Simulation summary

According to r²SCAN, HfZr₂PbO₈ [I4̄2m] has a volume of 12 Å3/atom.
At the PET-OMat-S (machine-learned potential) level, HfIr₄Al₃ [P4/mmm] shows a bulk elastic modulus of 219 GPa.
At the HSE06 level, BaZnAuGa₂ [Imm2] shows an average DOS within approximately ±0.2 eV of the Fermi level of 0.387 states/eV per atom.
At the r²SCAN level, CsLiMnTe₂ [I4̄m2] ((001) biaxial strain, ε = -0.8%) (remark: not the ground state) shows a net spin moment of 1.0 μB per atom.
At the HISS level, VMoF₆ [R3̄] (+2.25% strain along [112̄0], no Poisson relaxation) shows a lowest zone-center optical phonon frequency (negative if imaginary) of 85.48 cm⁻¹.
At the HSE06 level, PrScSi [I4/mmm] shows an average DOS within approximately ±0.2 eV of the Fermi level of 0.313 states/eV per atom, a spin polarization around the Fermi energy of 46.66 % and a max. atomic spin moment ms of 2.252 μB.
According to HSE06, CsRbLi2Zn2O4 [C222] (-2% uniaxial strain along [001]) has a computed energy band gap of 4.1 eV.
According to PET-MAD-S 1.6 (machine-learned potential), CsRbSF₆ [P3m1] (remark: without LO-TO splitting) has a top zone-centre optical mode of 609 cm⁻¹.
According to PBEsol, Nb₉Fe₂Ru [C2/m] ((001) biaxial strain, ε = +2%) (remark: without LO-TO splitting) has a top zone-centre optical mode of 266 cm⁻¹.
According to PBEsol, KNO₃ [R32] has a volume of 17 Å3/atom. In the lab, KNO3 (R3m) shows a volume of 15.04 Å³/atom (123 K, diffraction).
According to r²SCAN, Nb₂Ta₂CN₃ [Pm] has an average of the 6 shortest interatomic distances from the Ta site of 2.231 Å.
At the r²SCAN level, Ag₂CdSiSe₄ [I4̄2m] (remark: without LO-TO splitting) shows a top zone-centre optical mode of 407 cm⁻¹.